Simulation summary

Within r²SCAN, Sc2Pd3Al3 in P-4m2 (+0.75% biaxial strain in the (001) plane) is found to have a volume of 16.5 Å³/atom.
hexagonal BaVSe₃ in No. 194 (-3% (0001) biaxial strain) was studied in PBE, where its volume equals 24.6 Å³/atom. As measured, unstrained BaVSe3 (P63/mmc) has a volume of 24.87 Å³/atom (diffraction).
Within PET-OMat-S (machine-learned potential), NaLiV₂O₆ in No. 15 (-2% (001) biaxial strain) is found to have a volume of 14.0 Å³/atom. In the lab, unstrained NaLiV2O6 (C2/c) shows a volume of 13.27 Å³/atom (diffraction).
In₅Al₂NAs₆ in No. 44 was studied in PET-OMAD-S+D3(BJ) (machine-learned potential), where its volume equals 23.8 Å³/atom.
Within PET-OMat-S (machine-learned potential), K₂PtBr₄ in No. 123 is found to have a volume of 36.2 Å³/atom.
ZrTi3Si8 in Amm2 was studied in PBEsol, where its volume equals 14.7 Å³/atom.
W₅Mo in No. 65 was studied in PET-OMat-S (machine-learned potential), where its volume equals 16.1 Å³/atom.
CdGeO₃ in No. 167 (+2% (0001) biaxial strain) was studied in MACE-MPA-0 (machine-learned potential), where its volume equals 11.1 Å³/atom. In the lab, unstrained CdGeO3 (C2/c) shows a volume of 13.41 Å³/atom (diffraction).